Calculated properties

Formula & Symmetry & Method & Remark & Volume [Å3/atom] & lab value \\
\hline
Al$_2$InYSc$_2$N$_6$ & P1, no. 1 & PBE & - & 13.7 & - \\
cubic perovskite CsCdBr3 & Pm-3m & PBE+D3(BJ) & - & 34.1 & volume = 30.28 Å³/atom (diffraction) \\
MoWSSe$_3$ & Pmn2$_1$, no. 31 & PET-OMat-S+D3(BJ) (machine-learned potential) & - & 19.3 & - \\
spinel CuCo$_2$S$_4$ & - & PBEsol & - & 14.5 & volume = 15.14 Å³/atom (diffraction) \\
ZrCl4 & P2/c & PBE+D3(BJ) & doubtful & 27.2 & volume = 27.82 Å³/atom (diffraction) \\
Ga$_4$PAs$_2$Sb & Pm, no. 6 & PBE & - & 25.1 & - \\
ZrHfN$_2$ & P4/mmm, no. 123 & r2SCAN & - & 11.8 & - \\
PtCoSi$_4$ & R$\bar{3}$m, no. 166 & SevenNet-l3i5 (machine-learned potential) & - & 14.2 & - \\
In$_{12}$P$_6$As$_3$BiSb$_2$ & P1, no. 1 & PET-OMat-S (machine-learned potential) & - & 29.9 & - \\
SnTiS$_4$ & Imma, no. 74 & LDA & - & 20.8 & - \\
zinc metaphosphate & C2/c, no. 15 & PBE & - & 12.0 & volume = 11.31 Å³/atom (diffraction) \\
TiNb$_2$HfO$_8$ & Pmmm, no. 47 & MACE-MPA-0 (machine-learned potential) & - & 12.1 & - \\